Crystal  Space group  System  Theory  Calculated minimum direct band gap [eV]  measured
ilmenite LN  -  -  B3LYP+D3(BJ)-ATM  5.831  LiNbO3 (R3c): smallest direct gap 3.9 eV (single crystal, 298 K, direct transition)
beta-indium(II) selenide  #194  two-dimensional structure, 2 ML  LDA  0.964  bulk InSe (P63/mmc): band gap 1.34 eV (12 K, photoluminescence)
AlBN2  -  slab model of the (11-20) surface, roughly 8 Å in thickness, corresponding to a {110} face of the cubic parent  PBEsol0  4.533  -
trigonal SnSSe  #156  two-dimensional structure, 2 ML  HSE03  1.741  -
tetragonal bismuth oxysulphide  #139  -  HSE06@PBE  2.305  -
trigonal WSeTe  #164  two-dimensional structure, 3 ML  HSE06@PBE  1.911  -
monoclinic hafnium zirconate  #7  (0 1 0) face, 15.1 Å thick layer  SCAN  3.976  -
monoclinic zirconium triselenide  #11  -  r2SCAN+D3(BJ)  0.899  -